{"formula": "Ir1 Nb1 Si1", "sg": "Imma", "xc": "DFT-PBEsol", "volume [Å³ per atom]": 14.5, "experiment": "Ir1 Nb1 Si1 (Pnma): volume = 14.76 Å³/atom (diffraction)"}
{"formula": "Bi1 Li1 O6 Sc2", "sg": "R3", "case": "ε_biax = -2.25% in the (0001) plane", "xc": "HSE06+BSE", "binding energy of the lowest direct exciton [eV]": 0.859, "energy of the lowest bright exciton [eV]": 3.296, "refractive index at 589 nm with excitons": 2.223}
{"formula": "YCrNi6", "sg": "P4/mmm", "xc": "PET-OMat-S (machine-learned potential)", "elastic constant C44 [GPa]": 75.70, "Poisson's ratio (Hill average)": 0.300, "longitudinal speed of sound in a polycrystal [km/s]": 5.362, "transverse speed of sound in a polycrystal [km/s]": 2.866, "elastic Debye temperature [K]": 409.4}
{"formula": "C12H8O2S", "sg": "C2/c", "case": "at p = 1.5 GPa", "xc": "GAM", "hole mass (harmonic mean over directions) [m_e]": 2.618}
{"formula": "As1 Mn1 Ni2", "sg": "P4/mmm", "case": "(001) in-plane biaxial strain of -2.4%, no out-of-plane cell relaxation", "xc": "DFT-PBEsol", "density of states within about 0.4 eV of the Fermi level [states/eV per atom]": 0.594, "largest spin moment on one atom [μB]": 2.670, "energy relative to the unstrained cell [meV/atom]": 17.31, "mean in-plane stress, positive in tension [GPa]": -10.52}
{"formula": "tantalum diselenide", "sg": "R-3m", "case": "+2.4% strain applied along the [1-100] axis", "xc": "vdW-DF2", "density of states within about 0.2 eV of the Fermi level [states/eV per atom]": 0.750, "mean Fermi velocity [10⁵ m/s]": 3.678, "energy relative to the unstrained cell [meV/atom]": 3.896, "uniaxial stress, positive in tension [GPa]": 1.991}
{"formula": "magnesium titanate", "sg": "P4mm", "xc": "MACE-MPA-0 (machine-learned potential)", "volume [Å³ per atom]": 13.1, "experiment": "MgTiO3 (R-3): volume = 10.26 Å³/atom (diffraction)"}
{"formula": "Cu1 Ir4 Ti1", "sg": "F-43m", "xc": "MACE-MPA-0 (machine-learned potential)", "bulk modulus [GPa]": 223}